Task: estimate the HSE06+D3 result for tellurite (tellurium dioxide) (at 2 GPa).
Answer: volume 14.7 Å³/atom
Experimentally, TeO2 (Pbca) at ambient pressure has a volume of 15.36 Å³/atom (diffraction).

Q: What does B1WC give for FInO3Se (space group P-1)?
A: The theoretical band gap Eg is 4.59 eV.

Q: What does SevenNet-0 (machine-learned potential) give for CrN3NbZr (space group I4mm)?
A: The volume is 10.7 Å³/atom.

Q: What does EV93 give for Fe3Ni2Pd2Pt (space group Amm2)?
A: The DOS within ~0.2 eV of EF is 0.726 states/eV per atom, the near-EF spin polarization is -60.84 % and the max. atomic spin moment ms is 3.063 μ_B.

Task: estimate the HSE result for Al2Hf6NP (space group C2/m).
Answer: volume 18.2 Å³/atom

Task: estimate the EAM (force field) result for Co3Cu2Ni (space group C2/m).
Answer: volume 11.3 Å³/atom

Task: estimate the PET-OMat-S (machine-learned potential) result for Ni6Pd2Ru (space group Immm).
Answer: bulk elastic modulus 177 GPa

Q: What does GGA-PBEsol give for AlCu3Nb (space group Cmcm) (-1.5% uniaxial strain along [001])?
A: The volume is 13.3 Å³/atom.

Q: What does PET-OMAD-S (machine-learned potential) give for Cd4BeSTe4 (space group R3m)?
A: The shear modulus (VRH average) is 16.28 GPa, the Young's modulus (Voigt–Reuss–Hill average) is 43.67 GPa, the C11 is 67.33 GPa, the C12 is 32.71 GPa, the C13 is 31.94 GPa and the C33 is 86.93 GPa.

Task: estimate the rev-vdW-DF2 result for PtS8Sn2Zr (space group P3m1).
Answer: electron effective mass m* 0.61 m₀

Task: estimate the HSE06+D3 result for Mg3O6Sn2Zn (space group P4mm) (at 4.5 GPa).
Answer: unit-cell parameter a 3.829 Å, c-axis length 11.46 Å, crystallographic density Dx 4.661 g/cc, average nearest-neighbor distance 2.006 Å, minimum distance from O to its nearest neighbors 1.919 Å and maximum first-shell bond length around oxygen 2.185 Å

Task: estimate the WC result for MoTlF6 (space group Fm-3m).
Answer: formation energy -2.39 eV/atom